First-principles data

optPBE-vdW run on Zr2STe3 (No. 6) finished: density of states N(E) averaged over approximately E_F ± 0.2 eV = 0.201 states/eV per atom
rVV10 run on titanium tantalum tungsten sulfide (TiTa2WS8) (No. 10) finished: density of states N(E) averaged over approximately E_F ± 0.4 eV = 0.501 states/eV per atom, arithmetic mean of the Voigt and Reuss shear moduli = 30.99 GPa, E_VRH = 76.48 GPa, ν_VRH = 0.234
HSE06 run on LaAgSeSO8 (No. 156), +2.4% biaxial strain in the (0001) plane, other dimensions held finished: average nearest-neighbor distance = 1.720 Å, shortest S–X distance (X in the first shell) = 1.470 Å, distance from sulfur to the furthest atom in its first coordination sphere = 1.474 Å
r2SCAN run on Pt3Au2Ga2 (R-3m) finished: Debye temperature from elastic wave velocities = 167.4 K
PBEsol run on intermetallic NbRu2Mg (No. 225) finished: density of states N(E) averaged over approximately E_F ± 0.2 eV = 0.740 states/eV per atom, ⟨v_F⟩ = 4.070 10⁵ m/s, arithmetic mean of the Voigt and Reuss shear moduli = 90.98 GPa, E_VRH = 238.2 GPa, C11 = 326.6 GPa, C12 = 148.6 GPa
SCAN run on HgGeTeO6 (P312) finished: calculated energy band gap = 1.10 eV
r2SCAN run on Ba2Fe2Rh2As3P (No. 5), at 4.5 GPa finished: atomic volume = 19.2 Å^3/atom
LDA (VWN) run on 1T-PdSe2 (P-3m1) finished: density of states N(E) averaged over approximately E_F ± 0.2 eV = 0.417 states/eV per atom, ⟨v_F⟩ = 5.464 10⁵ m/s
HSE06 run on Si3CGe2 (P-4m2) finished: density of states N(E) averaged over approximately E_F ± 0.4 eV = 0.042 states/eV per atom
PBEsol run on Sc2ZrPd (P4/mmm), +1% biaxial strain in the (001) plane finished: atomic volume = 20.1 Å^3/atom
HSE06 run on NaTiSe4 (P21/c), +1% biaxial strain in the (010) plane finished: calculated energy band gap = 1.78 eV
PET-OMat-S (machine-learned potential) run on Hf2Si (I4/mcm), -1.5% uniaxial strain along [100] finished: E(ε) − E(0) = 2.659 meV atom⁻¹, σ (uniaxial, tension positive) = -2.979 GPa
rSCAN run on B1 cadmium(II) selenide (remark: doubtful: it includes the strain energy of another functional's geometry) finished: ΔH_f = -0.64 eV atom⁻¹ [experiment: CdSe (P63mc): formation enthalpy = -140 kJ/mol, or -0.75 eV/atom (298 K, thermochemical tables)]
HSE06+D3(BJ) run on C6H2B2Cl2O4 (No. 2), at 2 GPa finished: wavenumber of the lowest-lying optical phonon at the Brillouin zone centre (negative if imaginary) = 74.72 cm-1
SevenNet-l3i5 (machine-learned potential) run on RuGaCl6 (R-3) finished: C44 = 28.11 GPa, ν_VRH = 0.239, polycrystalline P-wave velocity = 4.341 km s⁻¹, isotropic aggregate V_S = 2.541 km s⁻¹, Debye temperature from elastic wave velocities = 301.1 K
LDA run on LaMnNP (No. 129) finished: magnetization M = 0.09 μB/atom
MACE-MPA-0 (machine-learned potential) run on Cd3MnS2Se2 (R-3m) finished: C44 = 25.67 GPa, ν_VRH = 0.323, polycrystalline P-wave velocity = 4.153 km s⁻¹, isotropic aggregate V_S = 2.122 km s⁻¹, Debye temperature from elastic wave velocities = 254.6 K
PBEsol run on W2Si3Ge (Amm2), +1.2% uniaxial strain along [100] finished: density of states N(E) averaged over approximately E_F ± 0.2 eV = 0.113 states/eV per atom, E(ε) − E(0) = 2.686 meV atom⁻¹, σ (uniaxial, tension positive) = 5.200 GPa
r²SCAN+rVV10 run on Si6C5Sn (No. 156), at 1 GPa finished: atomic volume = 12.5 Å^3/atom
r²SCAN+D3(BJ) run on Mg2SnSiN4 (No. 82) finished: reciprocal of the direction-averaged inverse hole effective mass = 1.100 m₀
SG4 run on zirconium gallium tin carbide (Zr4GaSnC2) (No. 187) finished: atomic volume = 17.1 Å^3/atom
PBEsol run on CaRhF6 (R-3) (remark: doubtful) finished: a-axis length = 5.448 Å
LDA run on hafnium zirconium oxide (HfZr3O8) (No. 1) finished: calculated direct band gap = 3.976 eV
PBEsol run on silver disilicate (No. 13), +3% uniaxial strain along [010] finished: atomic volume = 13.3 Å^3/atom [experiment: unstrained Ag6Si2O7 (P2/c): volume = 13.57 Å³/atom (diffraction)]
HSE06 run on FePtSb6 (C2/m) finished: calculated direct band gap = 0.455 eV
LDA run on Pb2STe (No. 166), R3m order with 50% unlike pairs (remark: doubtful: it includes the strain energy of another functional's geometry) finished: energy relative to the R-3m ordering with 25% unlike pairs = -1.145 meV atom⁻¹
HSE06 run on intermetallic Mg2Al (No. 11) finished: atomic volume = 20.8 Å^3/atom
TASK run on YAuOTe (No. 67) finished: calculated direct band gap = 1.090 eV
PBEsol+SOC run on intermetallic CoPt3 (No. 123) finished: magnetization M = 0.66 μB/atom [experiment: Co0.25Pt0.75 (Pm-3m): saturation moment per atom = 0.7 μB]
PET-MAD-S 1.6 (machine-learned potential) run on titanium lead oxide (Ti6Pb2O) (No. 164) finished: C44 = 42.77 GPa, ν_VRH = 0.342, polycrystalline P-wave velocity = 4.521 km s⁻¹, isotropic aggregate V_S = 2.216 km s⁻¹, Debye temperature from elastic wave velocities = 290.0 K
r2SCAN run on intermetallic Co3Ni3Cu (No. 8) finished: ⟨d_NN⟩ (Ni site, 12-fold coordination) = 2.475 Å
rVV10 run on C34H54Te2 (P-1) (remark: doubtful: the cell isn't fully relaxed) finished: calculated energy band gap = 1.70 eV